Relaxed structures from a DFT study of La on Nb's site in Nb2O5 (C2/c)

They can include metastable forms and reference structures, such as a clean host or a free molecule. Learned potentials proposed many of the starting structures, and made any amorphous part.

A periodic cell (LaNb19O50, charge -2), relaxed in r2SCAN with forces of up to 0.33 eV/Å left:
70
Lattice="6.3972 -7.3394 0.0298 -7.8231 -2.4465 5.3619 -4.9713 -7.3394 -5.4214" pbc="T T T"
La -3.727 -6.213 -4.16
Nb -3.536 -11.039 -4.063
O -5.727 -7.221 -4.052
Nb -0.795 -13.497 -4.046
O -1.686 -10.175 -3.431
O -1.847 -15.032 -3.333
O -4.206 -9.433 -2.937
O 2.008 -11.744 -2.838
O -0.666 -12.526 -2.474
O -7.087 -10.015 -2.545
O -0.734 -7.61 -2.512
O -3.194 -11.801 -2.057
O 3.185 -9.378 -1.981
O -3.236 -6.984 -1.837
O -6.066 -12.553 -1.467
Nb -4.324 -13.436 -1.439
Nb -1.431 -11.012 -1.366
Nb -7.823 -8.49 -1.368
Nb 2.133 -6.072 -1.381
Nb 2.117 -10.89 -1.287
O 0.329 -10.174 -1.291
Nb -4.245 -8.545 -1.332
O -6.025 -7.795 -1.309
Nb -1.453 -6.056 -1.321
O 0.357 -5.362 -1.317
O -8.791 -11.961 -0.809
O -5.045 -14.912 -0.677
O -2.44 -14.295 -0.688
O -2.428 -9.422 -0.683
O 3.914 -6.973 -0.708
O -2.461 -4.517 -0.673
O 1.44 -7.674 -0.253
O -4.936 -10.096 -0.203
O -4.966 -5.162 -0.201
O 1.432 -2.772 -0.214
O -7.776 -9.507 0.146
O -1.444 -2.212 0.15
O -7.716 -14.468 0.187
O -1.404 -11.93 0.199
O -1.385 -7.06 0.216
O -10.172 -10.362 0.513
O -3.957 -12.624 0.664
O -3.946 -7.724 0.714
O 2.403 -5.258 0.654
O -3.94 -2.781 0.746
O -6.72 -11.805 1.26
Nb -8.527 -11.051 1.322
Nb -4.963 -11.084 1.343
Nb -2.125 -8.635 1.318
O -6.753 -6.88 1.33
Nb -8.549 -6.151 1.332
Nb -4.969 -6.163 1.322
O -0.357 -4.387 1.346
O -0.348 -9.349 1.43
Nb 1.412 -8.535 1.356
Nb -2.165 -3.712 1.379
O -3.149 -10.148 2.009
O -3.145 -5.276 1.986
O -9.467 -7.634 2.071
O 0.72 -6.898 2.316
O -5.712 -9.508 2.441
O -5.656 -4.647 2.475
O -8.499 -5.091 2.835
O -2.139 -7.627 2.851
O -4.638 -6.998 3.37
O -4.659 -2.081 3.382
Nb -2.781 -6.125 4.05
Nb -5.631 -3.645 4.025
Nb -2.822 -10.943 4.07
O -1.018 -10.224 4.163

A periodic cell (LaNb19O50), relaxed in r2SCAN with forces of up to 0.52 eV/Å left:
70
Lattice="6.3972 -7.3394 0.0298 -7.8231 -2.4465 5.3619 -4.9713 -7.3394 -5.4214" pbc="T T T"
Nb -3.548 -10.982 -4.112
Nb -0.752 -13.529 -4.018
O -5.596 -7.125 -3.965
O -1.725 -10.165 -3.393
O -1.898 -14.962 -3.286
O 2.003 -11.791 -2.862
O -4.256 -9.491 -2.941
O -7.087 -9.998 -2.557
O -0.685 -12.466 -2.491
O -0.715 -7.617 -2.511
O -3.217 -11.831 -2.124
O 3.182 -9.383 -1.971
O -3.263 -6.971 -1.991
O -6.055 -12.568 -1.406
Nb -1.327 -10.931 -1.382
Nb -4.251 -8.495 -1.393
Nb -1.494 -6.085 -1.384
O -4.981 -14.996 -1.337
Nb 2.186 -10.942 -1.321
Nb -7.844 -8.48 -1.346
O -6.053 -7.804 -1.299
Nb 2.091 -6.02 -1.275
O 0.324 -5.345 -1.323
Nb -4.241 -13.066 -1.177
O 0.385 -10.156 -1.221
O -8.825 -11.996 -0.773
O -2.443 -9.414 -0.734
O 3.91 -6.982 -0.654
O -2.467 -4.518 -0.67
O -2.527 -14.313 -0.612
O 1.368 -2.784 -0.288
O -4.916 -10.124 -0.205
O -4.986 -5.173 -0.218
O 1.397 -7.544 -0.046
O -1.543 -11.943 0.141
O -7.581 -14.526 0.159
O -7.794 -9.506 0.157
O -1.43 -7.066 0.163
O -1.435 -2.204 0.169
O -10.24 -10.329 0.531
O -4.094 -12.716 0.74
O -3.965 -7.726 0.652
O 2.461 -5.191 0.666
O -3.942 -2.791 0.73
La -11.513 -8.443 0.904
O -6.757 -11.783 1.286
Nb -8.573 -11.029 1.307
Nb -2.149 -8.637 1.281
Nb -4.922 -6.145 1.309
Nb -5.05 -10.951 1.422
O -0.368 -9.345 1.431
Nb 1.439 -8.66 1.408
O -6.717 -6.886 1.361
Nb -8.47 -6.157 1.368
O -0.326 -4.457 1.379
Nb -2.102 -3.717 1.382
O -3.166 -10.143 2.013
O -9.48 -7.628 2.032
O -3.147 -5.254 1.989
O -5.673 -4.629 2.447
O -5.753 -9.493 2.523
O -2.204 -7.595 2.788
O 0.539 -7.164 2.805
O -8.495 -5.072 2.848
O -4.65 -6.996 3.404
O -4.618 -2.135 3.379
Nb -5.653 -3.678 4.015
Nb -2.826 -10.931 4.077
Nb -2.815 -6.158 4.053
O -1.023 -10.196 4.182

A periodic cell (LaNb19O50, charge +2), relaxed in r2SCAN with forces of up to 0.47 eV/Å left:
70
Lattice="6.3972 -7.3394 0.0298 -7.8231 -2.4465 5.3619 -4.9713 -7.3394 -5.4214" pbc="T T T"
Nb -0.705 -13.593 -4.063
Nb -3.524 -10.977 -4.114
O -5.536 -7.134 -3.929
O -1.71 -10.178 -3.364
O -1.93 -14.958 -3.281
O -4.253 -9.487 -2.917
O 1.994 -11.819 -2.836
O -0.663 -12.505 -2.51
O -7.141 -10.031 -2.506
O -0.702 -7.623 -2.451
O -3.209 -11.8 -2.087
O 3.208 -9.401 -1.984
O -3.249 -6.98 -1.942
Nb -1.227 -11.023 -1.43
Nb -4.314 -8.472 -1.399
O -6.016 -12.675 -1.345
Nb 2.229 -10.97 -1.3
Nb -7.877 -8.539 -1.346
O -6.11 -7.782 -1.314
Nb -1.473 -6.101 -1.333
Nb 2.094 -6.048 -1.257
O 0.352 -5.34 -1.301
Nb -4.177 -13.068 -1.226
O 0.429 -10.174 -1.184
O -8.809 -11.957 -0.704
O -2.389 -9.446 -0.734
O -2.782 -14.453 -0.582
O 3.931 -7.008 -0.61
O -2.443 -4.524 -0.62
O 1.369 -2.795 -0.29
O -4.888 -10.076 -0.175
O -4.954 -5.193 -0.187
O 1.429 -7.593 -0.109
O -1.542 -12.025 0.092
O -7.548 -14.55 0.173
O -7.807 -9.485 0.194
O -1.403 -7.044 0.239
O -1.429 -2.225 0.202
O -10.252 -10.326 0.562
O -4.094 -12.702 0.717
O -3.899 -7.727 0.706
O 2.472 -5.189 0.677
O -3.925 -2.82 0.759
La -11.469 -8.399 0.922
Nb -2.154 -8.773 1.068
O -6.764 -11.76 1.287
Nb -4.921 -6.159 1.341
Nb -8.584 -11.009 1.356
Nb -5.057 -10.968 1.424
O -0.376 -9.341 1.409
Nb 1.464 -8.673 1.371
O -6.718 -6.889 1.354
Nb -8.483 -6.165 1.383
O -0.304 -4.449 1.435
Nb -2.084 -3.759 1.415
O -3.076 -5.323 2.049
O -3.135 -10.098 2.061
O -9.485 -7.622 2.087
O -5.727 -9.495 2.536
O -5.612 -4.668 2.501
O 0.495 -7.097 2.664
O -8.459 -5.071 2.845
O -1.786 -7.653 2.959
O -4.487 -7.082 3.392
O -4.698 -2.101 3.399
O -0.511 -7.847 3.494
Nb -5.683 -3.67 4.048
Nb -2.827 -10.977 4.096
Nb -2.871 -6.105 4.12
O -1.033 -10.2 4.216

A periodic cell (LaNb19O50, charge +4), relaxed in r2SCAN with forces of up to 0.63 eV/Å left:
70
Lattice="6.3972 -7.3394 0.0298 -7.8231 -2.4465 5.3619 -4.9713 -7.3394 -5.4214" pbc="T T T"
Nb -3.432 -10.932 -4.233
Nb -0.717 -13.607 -4.017
O -5.46 -6.975 -4.033
O -1.661 -10.195 -3.424
O -1.831 -15.001 -3.265
O -4.172 -9.411 -3.043
O -1.012 -7.529 -2.592
O -0.665 -12.509 -2.487
O -7.07 -9.976 -2.513
O -3.185 -11.809 -2.146
O 3.207 -9.46 -2.041
O -3.493 -6.696 -1.844
O -4.551 -5.671 -1.75
O -6.013 -12.367 -1.676
Nb -1.267 -10.974 -1.459
O 0.528 -10.281 -1.38
Nb -4.35 -8.734 -1.353
Nb -4.243 -13.04 -1.322
Nb -7.841 -8.48 -1.336
O -6.056 -7.812 -1.321
Nb -1.336 -5.982 -1.33
O 0.44 -5.343 -1.307
Nb 2.184 -6.161 -1.239
O -8.759 -12.012 -0.882
Nb 2.327 -10.695 -0.898
O -2.432 -9.394 -0.819
O 4.015 -6.952 -0.672
O -2.732 -14.425 -0.576
O -2.419 -4.474 -0.607
O 1.398 -2.866 -0.476
O -6.332 -14.542 -0.364
O -4.901 -5.275 -0.377
O -4.957 -10.212 -0.28
O 1.459 -7.582 -0.054
O -1.546 -11.936 0.084
O -1.399 -7.078 0.128
O -7.795 -9.503 0.183
O -1.419 -2.174 0.158
O -7.649 -14.299 0.285
O -10.219 -10.495 0.425
O -3.985 -7.769 0.576
O 2.587 -5.156 0.625
O -4.096 -12.7 0.667
O -3.943 -2.72 0.803
La -11.216 -8.58 0.876
Nb -2.134 -8.711 1.175
O -6.736 -11.81 1.294
Nb -8.553 -11.029 1.269
O -0.348 -9.4 1.315
O -6.74 -6.885 1.264
Nb -8.509 -6.092 1.323
O -0.206 -4.403 1.31
Nb -5.035 -11.035 1.436
Nb -1.967 -3.702 1.442
Nb -4.93 -6.359 1.481
Nb 1.267 -8.41 1.616
O -3.083 -5.268 1.936
O -3.164 -10.153 1.99
O -9.552 -7.47 2.158
O -5.594 -4.58 2.164
O -5.736 -9.531 2.511
O -2.186 -7.63 2.683
O 0.532 -7.081 2.775
O -8.423 -5.02 2.806
O -4.631 -7.012 3.296
O -4.657 -2.114 3.384
Nb -2.63 -6.113 3.842
Nb -5.53 -3.824 3.863
Nb -2.648 -10.899 4.061
O -7.288 -2.86 4.113

A periodic cell (LaNb19O50, charge -1, atomic moments summing to 0.8 μB), relaxed in r2SCAN with forces of up to 0.46 eV/Å left:
70
Lattice="6.3972 -7.3394 0.0298 -7.8231 -2.4465 5.3619 -4.9713 -7.3394 -5.4214" pbc="T T T"
Nb -3.539 -11.025 -4.085
Nb -0.768 -13.5 -4.032
O -5.655 -7.188 -4.021
O -1.693 -10.186 -3.427
O -1.842 -15.013 -3.326
O 2.008 -11.76 -2.873
O -4.225 -9.477 -2.942
O -7.087 -10.005 -2.565
O -0.658 -12.518 -2.465
O -0.721 -7.622 -2.515
O -3.194 -11.837 -2.109
O 3.188 -9.384 -1.981
O -3.253 -6.976 -1.944
O -6.073 -12.505 -1.425
Nb -1.386 -10.983 -1.378
Nb -7.833 -8.491 -1.355
Nb -4.241 -8.517 -1.371
Nb -1.468 -6.073 -1.365
Nb -4.296 -13.251 -1.285
Nb 2.154 -10.92 -1.31
O 0.354 -10.183 -1.256
O -6.032 -7.811 -1.309
Nb 2.127 -6.036 -1.339
O 0.343 -5.357 -1.334
O -5.042 -14.951 -0.99
O -8.806 -11.978 -0.802
O -2.428 -9.419 -0.716
O 3.918 -6.979 -0.696
O -2.464 -4.521 -0.685
O -2.45 -14.304 -0.642
O 1.419 -2.792 -0.253
O -4.912 -10.105 -0.204
O 1.422 -7.618 -0.169
O -4.97 -5.178 -0.225
O -7.784 -9.517 0.146
O -7.665 -14.483 0.18
O -1.479 -11.93 0.177
O -1.412 -7.062 0.179
O -1.441 -2.208 0.153
O -10.207 -10.358 0.525
O -4.035 -12.689 0.676
O -3.947 -7.723 0.673
O 2.421 -5.253 0.659
O -3.944 -2.788 0.734
La -11.526 -8.548 1.025
O -6.727 -11.793 1.271
Nb -8.547 -11.052 1.313
Nb -2.131 -8.632 1.298
Nb -8.494 -6.166 1.346
Nb -4.934 -6.151 1.31
O -0.347 -4.426 1.343
Nb -4.997 -11.011 1.38
O -0.354 -9.326 1.449
Nb 1.437 -8.592 1.374
O -6.723 -6.891 1.351
Nb -2.132 -3.714 1.37
O -3.146 -10.151 2.005
O -9.473 -7.638 2.037
O -3.141 -5.268 1.986
O 0.696 -6.925 2.449
O -5.663 -4.634 2.443
O -5.723 -9.504 2.477
O -2.175 -7.609 2.82
O -8.498 -5.092 2.835
O -4.642 -6.991 3.382
O -4.641 -2.099 3.385
Nb -2.775 -6.133 4.049
Nb -5.633 -3.669 4.01
Nb -2.819 -10.941 4.065
O -1.011 -10.225 4.177

A periodic cell (LaNb19O50, charge +1, atomic moments summing to 0.9 μB), relaxed in r2SCAN with forces of up to 0.79 eV/Å left:
70
Lattice="6.3972 -7.3394 0.0298 -7.8231 -2.4465 5.3619 -4.9713 -7.3394 -5.4214" pbc="T T T"
Nb -3.544 -10.958 -4.111
Nb -0.763 -13.52 -4.016
O -5.605 -7.108 -3.944
O -1.718 -10.168 -3.384
O -1.939 -14.968 -3.302
O 1.98 -11.797 -2.889
O -4.262 -9.473 -2.943
O -7.114 -10.006 -2.555
O -0.719 -12.468 -2.482
O -0.714 -7.617 -2.511
O -3.232 -11.774 -2.092
O 3.184 -9.382 -1.975
O -3.268 -6.971 -1.997
O -4.948 -14.981 -1.617
O -6.025 -12.651 -1.385
Nb -1.306 -10.916 -1.37
Nb -7.854 -8.502 -1.368
Nb -4.26 -8.495 -1.385
Nb -1.486 -6.103 -1.379
Nb 2.212 -10.964 -1.343
O -6.075 -7.808 -1.303
Nb 2.083 -6.001 -1.256
O 0.322 -5.331 -1.322
O 0.411 -10.164 -1.192
Nb -4.187 -12.994 -1.112
O -8.824 -11.982 -0.773
O -2.435 -9.405 -0.731
O -2.456 -4.525 -0.672
O -2.658 -14.358 -0.605
O 3.906 -6.983 -0.641
O 1.363 -2.786 -0.298
O -4.909 -10.133 -0.213
O -4.979 -5.189 -0.239
O 1.396 -7.567 -0.092
O -1.564 -11.97 0.124
O -7.808 -9.498 0.147
O -7.575 -14.543 0.15
O -1.428 -7.057 0.18
O -1.435 -2.205 0.176
O -10.244 -10.335 0.526
O -3.961 -7.728 0.661
O 2.442 -5.185 0.673
O -3.923 -2.834 0.705
O -4.091 -12.673 0.773
La -11.507 -8.459 0.916
O -6.759 -11.767 1.286
Nb -8.574 -11.031 1.304
Nb 1.463 -8.711 1.334
Nb -2.162 -8.639 1.283
O -6.722 -6.883 1.346
Nb -4.926 -6.137 1.3
Nb -5.068 -10.903 1.445
O -0.369 -9.317 1.425
Nb -8.467 -6.15 1.392
O -0.312 -4.457 1.397
Nb -2.085 -3.737 1.377
O -3.165 -10.141 2.023
O -9.492 -7.616 2.042
O -3.135 -5.265 1.991
O -5.672 -4.625 2.432
O -5.759 -9.456 2.518
O 0.583 -7.084 2.692
O -2.177 -7.608 2.819
O -8.473 -5.067 2.866
O -4.645 -6.99 3.404
O -4.658 -2.123 3.362
Nb -5.667 -3.68 4.005
Nb -2.831 -10.926 4.085
Nb -2.844 -6.159 4.055
O -1.022 -10.172 4.198

A periodic cell (LaNb19O50, charge +3, atomic moments summing to 0.9 μB), relaxed in r2SCAN with forces of up to 0.67 eV/Å left:
70
Lattice="6.3972 -7.3394 0.0298 -7.8231 -2.4465 5.3619 -4.9713 -7.3394 -5.4214" pbc="T T T"
O 0.901 -13.923 -4.403
Nb -3.626 -10.857 -4.076
Nb -1.137 -13.512 -3.939
O -1.685 -10.248 -3.381
O -1.777 -15.123 -3.269
O -4.228 -9.349 -2.996
O 2.078 -11.854 -2.914
O -0.716 -12.557 -2.468
O -7.109 -10.125 -2.46
O -0.771 -7.605 -2.524
O -3.224 -11.796 -2.105
O 3.277 -9.424 -1.986
O -3.201 -6.925 -1.932
Nb -4.097 -13.256 -1.398
Nb 2.228 -10.989 -1.378
Nb -1.311 -10.838 -1.387
O -6.048 -7.807 -1.418
Nb 2.175 -6.101 -1.39
O 0.431 -10.159 -1.322
Nb -7.802 -8.618 -1.314
Nb -4.216 -8.43 -1.35
Nb -1.355 -6.066 -1.25
O -5.986 -12.922 -1.227
O 0.426 -5.371 -1.238
O -8.723 -12.029 -0.737
O -2.422 -9.396 -0.733
O 3.931 -6.935 -0.643
O -2.397 -4.491 -0.64
O -2.704 -14.517 -0.543
O -4.951 -5.176 -0.277
O 1.389 -2.859 -0.342
O -4.915 -10.105 -0.249
O 1.481 -7.603 -0.09
O -6.723 -15.314 0.064
O -1.456 -11.963 0.074
O -7.763 -14.447 0.187
O -7.798 -9.535 0.241
O -1.346 -2.029 0.238
O -1.356 -7.063 0.29
O -10.213 -10.526 0.527
O -3.976 -12.728 0.682
O -3.927 -7.719 0.658
O 2.411 -5.193 0.722
O -3.921 -2.784 0.735
La -10.873 -8.465 1.093
O -6.746 -6.906 1.222
Nb -5.01 -6.159 1.246
O -6.693 -11.842 1.301
Nb -4.955 -11.056 1.302
O -0.395 -9.437 1.329
Nb -2.141 -8.601 1.341
Nb -2.09 -3.516 1.264
Nb -8.483 -11.128 1.353
Nb 1.335 -8.656 1.393
Nb -8.441 -5.995 1.367
O -0.349 -4.39 1.41
O -3.046 -5.259 1.891
O -3.173 -10.148 1.997
O -9.274 -7.489 2.247
O -5.561 -4.666 2.427
O -5.732 -9.559 2.465
O 0.725 -7.137 2.645
O -2.097 -7.728 2.945
O -8.343 -4.99 2.878
O -4.583 -7.019 3.319
O -4.656 -2.148 3.436
Nb -2.821 -5.935 3.641
Nb -2.832 -10.877 4.007
Nb -5.686 -3.709 4.016
O -0.998 -10.175 4.105

A periodic cell (LaNb47O120, charge -2), relaxed in r2SCAN:
168
Lattice="-12.7944 0 -0.0595 -3.5454 7.3394 -10.813 -3.5454 -7.3394 -10.813" pbc="T T T"
O -7.874 0.141 -20.266
O -10.407 -0.341 -19.581
O -12.882 0.257 -19.147
O -15.663 -0.278 -18.769
O -11.764 -2.098 -18.269
O -18.164 0.357 -18.11
Nb -9.948 -1.165 -17.616
Nb -16.367 1.285 -17.591
Nb -12.791 1.251 -17.622
O -14.561 1.987 -17.556
Nb -6.37 -1.202 -17.544
O -8.16 -0.47 -17.542
O -10.964 0.372 -16.957
O -17.354 -2.098 -16.944
O -17.365 2.843 -16.938
O -7.088 -2.749 -16.415
O -13.466 -0.284 -16.439
O -7.076 2.184 -16.398
O -9.95 -2.173 -16.085
O -9.943 2.733 -16.057
O -16.327 0.286 -16.047
O -12.452 -2.826 -15.596
O -12.451 2.077 -15.571
O -6.065 -0.379 -15.487
O -8.854 -4.443 -14.897
Nb -10.639 -3.706 -14.91
Nb -7.071 -3.716 -14.864
O -15.259 -1.99 -14.929
Nb -17.042 -1.259 -14.907
Nb -13.463 -1.292 -14.907
O -8.853 0.458 -14.904
Nb -10.646 1.177 -14.92
Nb -7.075 1.186 -14.873
O -15.27 2.907 -14.903
Nb -13.475 3.619 -14.934
Nb -17.046 3.653 -14.89
O -11.66 -0.353 -14.29
O -11.653 4.502 -14.276
O -5.283 -2.806 -14.201
O -5.266 2.1 -14.195
O -14.095 -4.463 -13.968
O -14.204 0.288 -13.762
O -14.166 5.149 -13.784
O -7.806 -2.166 -13.725
O -7.785 2.734 -13.72
O -17.065 -5.147 -13.411
O -10.625 -2.731 -13.378
O -17.039 -0.272 -13.373
O -10.625 2.144 -13.37
O -17.023 4.661 -13.369
O -13.121 -2.018 -12.916
O -13.154 2.79 -12.883
O -6.779 -4.522 -12.828
O -6.772 0.367 -12.831
O -6.766 5.28 -12.826
Nb -14.274 -3.676 -12.291
O -16.028 -2.794 -12.288
Nb -11.394 -6.067 -12.202
Nb -7.84 -6.049 -12.204
O -9.613 -5.322 -12.233
Nb -11.412 -1.196 -12.212
Nb -7.831 -1.168 -12.195
O -9.589 -0.449 -12.241
Nb -14.183 1.267 -12.231
Nb -4.965 1.262 -12.163
O -15.978 1.99 -12.211
Nb -11.331 3.673 -12.212
Nb -7.773 3.73 -12.187
O -9.556 4.435 -12.207
Nb -14.144 6.139 -12.235
Nb -4.956 -3.619 -12.147
Nb -4.957 6.205 -12.138
O -14.97 -5.173 -11.564
O -12.39 -4.518 -11.562
O -12.391 0.379 -11.552
O -12.332 5.206 -11.644
O -6.005 -2.105 -11.506
O -5.992 2.805 -11.514
O -14.903 -0.277 -11.05
O -14.905 4.545 -11.111
O -8.542 -2.692 -11.023
O -8.512 2.163 -11.043
O -8.545 7.07 -11.047
O -11.33 -7.049 -10.67
O -11.36 -2.137 -10.668
O -11.347 2.713 -10.655
O -4.982 5.127 -10.673
O -4.896 -4.662 -10.623
O -4.967 0.283 -10.626
O -13.739 6.759 -10.311
O -7.58 -5.226 -10.196
O -13.928 -2.838 -10.208
O -7.487 -0.358 -10.153
O -13.88 2.084 -10.164
O -7.492 4.532 -10.15
La -15.113 -6.213 -9.619
Nb -5.808 -6.147 -9.479
O -10.322 -4.417 -9.508
Nb -12.126 -3.711 -9.507
Nb -8.559 -3.681 -9.484
O -3.907 -1.97 -9.483
Nb -14.903 -1.273 -9.526
Nb -5.698 -1.268 -9.478
O -10.29 0.449 -9.503
Nb -12.079 1.184 -9.505
Nb -8.514 1.189 -9.505
Nb -14.89 3.643 -9.537
Nb -5.681 3.623 -9.479
O -10.301 5.304 -9.539
Nb -12.089 6.082 -9.494
Nb -8.548 6.071 -9.513
O -3.891 2.919 -9.446
O -13.109 -0.357 -8.865
O -13.02 -5.203 -8.756
O -6.717 -2.805 -8.827
O -6.699 2.081 -8.833
O -13.082 4.496 -8.849
O -9.221 2.737 -8.37
O -2.974 -4.389 -8.282
O -9.244 -2.14 -8.329
O -2.835 0.286 -8.309
O -2.78 5.223 -8.326
O -12.078 -2.675 -7.991
O -12.071 2.147 -7.957
O -5.677 4.643 -7.966
O -5.685 -5.154 -7.914
O -5.679 -0.281 -7.943
O -8.232 -4.538 -7.471
O -14.592 -2.032 -7.461
O -8.196 0.37 -7.458
O -14.596 2.81 -7.467
Nb -6.384 -3.636 -6.792
Nb -12.782 -1.179 -6.804
Nb -9.213 -1.166 -6.78
O -11.001 -0.438 -6.783
Nb -6.392 1.259 -6.782
Nb -2.821 1.263 -6.771
O -4.607 1.99 -6.778
Nb -12.793 3.709 -6.812
Nb -9.22 3.705 -6.818
O -11.006 4.432 -6.811
Nb -2.837 -3.567 -6.716
O -4.643 -2.842 -6.688
O -13.805 0.375 -6.152
O -7.41 2.805 -6.152
O -7.432 -2.084 -6.14
O -9.95 -2.731 -5.653
O -9.924 2.109 -5.728
O -3.524 -0.275 -5.601
O -12.776 -2.154 -5.262
O -6.378 0.274 -5.251
O -12.775 2.723 -5.276
O -8.904 -0.357 -4.754
O -2.512 2.085 -4.719
O -2.501 -2.773 -4.646
O -5.321 -1.978 -4.058
Nb -7.126 -1.27 -4.085
O -11.71 0.477 -4.069
Nb -13.502 1.184 -4.116
Nb -9.931 1.236 -4.126
Nb -3.551 -1.24 -4.046
O -8.098 2.07 -3.468
O -1.721 -0.345 -3.369
O -4.275 0.306 -2.935
O -7.114 -0.289 -2.551
O -9.626 0.377 -2.088
O -12.394 -0.452 -1.31
O -2.508 0.373 -0.733

A periodic cell (LaNb47O120), relaxed in r2SCAN:
168
Lattice="-12.7944 0 -0.0595 -3.5454 7.3394 -10.813 -3.5454 -7.3394 -10.813" pbc="T T T"
O -7.658 0.27 -20.197
O -10.322 -0.374 -19.591
O -12.817 0.288 -19.166
O -15.644 -0.291 -18.772
O -11.787 -2.103 -18.261
O -18.167 0.391 -18.272
Nb -9.962 -1.17 -17.598
Nb -6.369 -1.123 -17.627
Nb -16.39 1.284 -17.646
Nb -12.796 1.307 -17.65
O -14.578 1.999 -17.611
O -8.186 -0.461 -17.548
O -17.385 -2.071 -16.983
O -10.982 0.372 -16.957
O -17.376 2.838 -16.943
O -13.504 -0.26 -16.512
O -7.101 -2.704 -16.424
O -7.101 2.191 -16.395
O -9.982 -2.172 -16.056
O -16.348 0.293 -16.098
O -9.936 2.732 -16.056
O -12.481 -2.787 -15.563
O -12.463 2.073 -15.585
O -6.069 -0.347 -15.542
Nb -13.497 -1.222 -14.979
O -8.88 -4.409 -14.875
Nb -10.657 -3.69 -14.887
Nb -7.083 -3.661 -14.894
O -15.272 -1.981 -14.945
Nb -17.058 -1.238 -14.94
O -8.867 0.456 -14.892
Nb -10.649 1.191 -14.937
Nb -7.085 1.19 -14.876
O -15.269 2.896 -14.911
Nb -17.043 3.647 -14.897
Nb -13.482 3.616 -14.932
O -11.674 -0.352 -14.261
O -11.66 4.506 -14.261
O -5.3 -2.78 -14.217
O -5.272 2.102 -14.194
O -14.209 0.29 -13.771
O -14.183 5.145 -13.79
O -7.821 -2.136 -13.727
O -7.791 2.724 -13.7
O -17.129 -5.123 -13.46
O -14.334 -4.686 -13.507
O -10.642 -2.694 -13.355
O -17.042 -0.257 -13.403
O -10.641 2.143 -13.374
O -17.014 4.651 -13.366
O -13.159 -2.013 -12.972
O -13.165 2.78 -12.88
O -6.789 -4.502 -12.807
O -6.758 0.36 -12.834
O -6.759 5.275 -12.815
O -14.894 -5.173 -12.25
O -16.028 -2.771 -12.253
Nb -11.414 -6.053 -12.178
Nb -7.84 -6.061 -12.181
O -9.62 -5.33 -12.207
Nb -4.997 -3.668 -12.165
Nb -7.763 -1.179 -12.18
Nb -11.305 -1.118 -12.232
O -9.548 -0.406 -12.156
Nb -14.166 1.252 -12.222
Nb -4.956 1.277 -12.168
O -15.963 1.968 -12.187
Nb -11.329 3.671 -12.208
Nb -7.775 3.73 -12.176
O -9.566 4.438 -12.2
Nb -14.165 6.075 -12.204
Nb -4.946 6.185 -12.138
Nb -14.214 -3.255 -12.043
O -12.376 0.378 -11.569
O -12.357 5.19 -11.612
O -12.474 -4.529 -11.477
O -6.006 -2.123 -11.499
O -5.993 2.804 -11.505
O -14.849 -0.366 -11.057
O -14.926 4.521 -11.102
O -8.544 -2.695 -11.032
O -8.525 2.185 -11.006
O -8.519 7.083 -11.025
O -11.347 -7.047 -10.663
O -4.766 -4.697 -10.655
O -11.474 -2.154 -10.727
O -11.354 2.707 -10.65
O -4.95 0.269 -10.64
O -4.981 5.157 -10.636
O -13.791 6.802 -10.277
O -7.483 -5.204 -10.195
O -13.895 2.054 -10.156
O -14.045 -2.947 -10.123
O -7.473 -0.345 -10.133
O -7.497 4.536 -10.134
La -15.013 -5.955 -9.946
O -10.313 5.329 -9.55
Nb -5.718 -6.214 -9.459
O -10.254 -4.438 -9.48
Nb -12.011 -3.722 -9.481
Nb -8.469 -3.684 -9.499
Nb -5.687 -1.224 -9.458
O -10.301 0.439 -9.491
Nb -12.076 1.199 -9.486
Nb -8.524 1.191 -9.484
Nb -14.925 3.611 -9.52
Nb -5.703 3.634 -9.458
Nb -12.134 6.077 -9.495
Nb -8.566 6.069 -9.493
O -3.908 -1.974 -9.443
Nb -14.959 -1.154 -9.404
O -3.918 2.898 -9.448
O -13.105 -0.364 -8.851
O -13.006 -5.193 -8.799
O -6.71 -2.779 -8.817
O -6.722 2.091 -8.805
O -13.107 4.485 -8.85
O -9.254 -2.135 -8.367
O -2.964 -4.463 -8.275
O -2.876 0.335 -8.307
O -9.256 2.687 -8.285
O -2.816 5.171 -8.32
O -12.054 -2.662 -7.982
O -5.703 -5.134 -7.942
O -5.661 -0.261 -7.918
O -12.078 2.154 -7.942
O -5.692 4.616 -7.924
O -8.223 -4.499 -7.463
O -14.587 -2.042 -7.459
O -14.615 2.803 -7.459
O -8.193 0.355 -7.436
Nb -6.358 -3.631 -6.792
Nb -12.766 -1.173 -6.792
Nb -9.212 -1.211 -6.804
O -10.987 -0.433 -6.756
Nb -6.436 1.263 -6.757
O -4.637 2.012 -6.756
Nb -12.812 3.736 -6.813
Nb -9.248 3.712 -6.77
O -11.026 4.452 -6.811
Nb -2.83 -3.596 -6.73
O -4.626 -2.838 -6.687
Nb -2.866 1.314 -6.706
O -13.819 0.375 -6.151
O -7.426 -2.081 -6.122
O -7.451 2.798 -6.095
O -9.948 -2.747 -5.662
O -3.535 -0.274 -5.602
O -9.988 2.223 -5.517
O -12.771 -2.16 -5.26
O -12.797 2.739 -5.278
O -6.399 0.273 -5.232
O -8.924 -0.368 -4.751
O -2.497 -2.776 -4.651
O -2.548 2.099 -4.743
Nb -13.503 1.179 -4.152
Nb -7.086 -1.292 -4.063
Nb -9.903 1.118 -4.065
O -5.303 -1.989 -4.023
Nb -3.521 -1.241 -4.042
O -11.726 0.466 -4.037
O -1.721 -0.344 -3.374
O -8.202 2.138 -3.398
O -4.254 0.31 -2.916
O -7.121 -0.256 -2.564
O -9.61 0.32 -2.056
O -12.388 -0.436 -1.29
O -2.462 0.374 -0.705
